Calculated properties

[r2SCAN+U] MnThF6 in Fm-3m: V/N = 21 Å^3/atom
[r2SCAN+rVV10] Li3PdSi in P213: V/N = 14 Å^3/atom
[DFT-r2SCAN] Pa2Ru3Ga in R-3m: V/N = 17 Å^3/atom
[DFT-HSE06] Li7N2Cl in R-3m: V/N = 12 Å^3/atom
[DFT-PBE] BaMnCrF7 in Imma: V/N = 17 Å^3/atom
[DFT-PBEsol] NdPtSb in P63mc: V/N = 23 Å^3/atom
[DFT-PBEsol] Th2GeO6 in Ccce: V/N = 13 Å^3/atom
[DFT-HSE06] rocksalt MnO: V/N = 11 Å^3/atom; vs measured: volume 10.97 Å³/atom (diffraction)
[r2SCAN+rVV10] Ba3As2O in P4mm: V/N = 30 Å^3/atom
[r2SCAN+D4] BiCl2F in Pnma: V/N = 22 Å^3/atom
[r2SCAN+rVV10] Na2HgSnSe4 in I-42m: V/N = 30 Å^3/atom
[DFT-r2SCAN] Mn2ZrW2I14 in P1: V/N = 38 Å^3/atom
[r2SCAN+U] SrNiWO6 in P312: V/N = 13 Å^3/atom
[r2SCAN+U] VPoCl6 in R3: V/N = 29 Å^3/atom
[r2SCAN+rVV10] CsK2LaCl6 in Fm-3m: V/N = 42 Å^3/atom
[DFT-r2SCAN] CuBr in P4_2/mnm, nonmagnetic calculation: V/N = 23 Å^3/atom; vs measured: CuBr (F-43m): volume 23.03 Å³/atom (diffraction)
[r2SCAN+rVV10] Li5CCl in P4/mmm: V/N = 13 Å^3/atom
[DFT-r2SCAN] Co2Ni4B3 in I4/mcm: V/N = 9 Å^3/atom
[r2SCAN+rVV10] CsEuI2Br in P4/mbm: V/N = 46 Å^3/atom
[DFT-r2SCAN] CoBe4B in F-43m: V/N = 7 Å^3/atom
[DFT-PBE] VBO3 in P-1: V/N = 8 Å^3/atom; vs measured: VBO3 (R-3c): volume 8.64 Å³/atom (diffraction)
[DFT-r2SCAN] RbCuTe in P63/mmc: V/N = 31 Å^3/atom
[DFT-r2SCAN] Zr5O8Se2 in I-4m2: V/N = 13 Å^3/atom
[DFT-r2SCAN] KMoSe2 in Cmmm: V/N = 28 Å^3/atom